Simulation summary

| Crystal | Symmetry | System | Method | Remark | Highest Γ-point phonon frequency [cm⁻¹] | experiment |
|---|---|---|---|---|---|---|
| bixbyite indium(III) oxide | #206 | - | PBEsol | without LO-TO splitting | 598 | highest zone-centre phonon 636 cm⁻¹ (at 10 K, by Raman spectroscopy, on a single crystal) |
| Cs3KLi2P2 | #6 | +2.25% shear strain between [001] and [010] | r²SCAN | without LO-TO splitting | 514 | - |
| AgInSe | #63 | - | PBEsol | without LO-TO splitting | 179 | - |
| Ba2MgB2O6 | R-3m | - | PBEsol | without LO-TO splitting | 1220 | - |
| anti-CdI2-type Ti2O | P-3m1 | +2% uniaxial strain along [1-100], other dimensions held | GFN1-xTB (tight binding) | without LO-TO splitting | 338 | - |
| SrMoO4 | R-3m | on the lattice of SrUO4 | N12 | without LO-TO splitting | 746 | unstrained SrMoO4 (I41/a): highest zone-centre phonon 887 cm⁻¹ (powder, Raman) |
| TiSSe | #31 | - | rVV10 | without LO-TO splitting | 344 | - |
| Cd2Hg2SeS2Te | #6 | +2% uniaxial strain along [010] | optB88-vdW | without LO-TO splitting | 246 | - |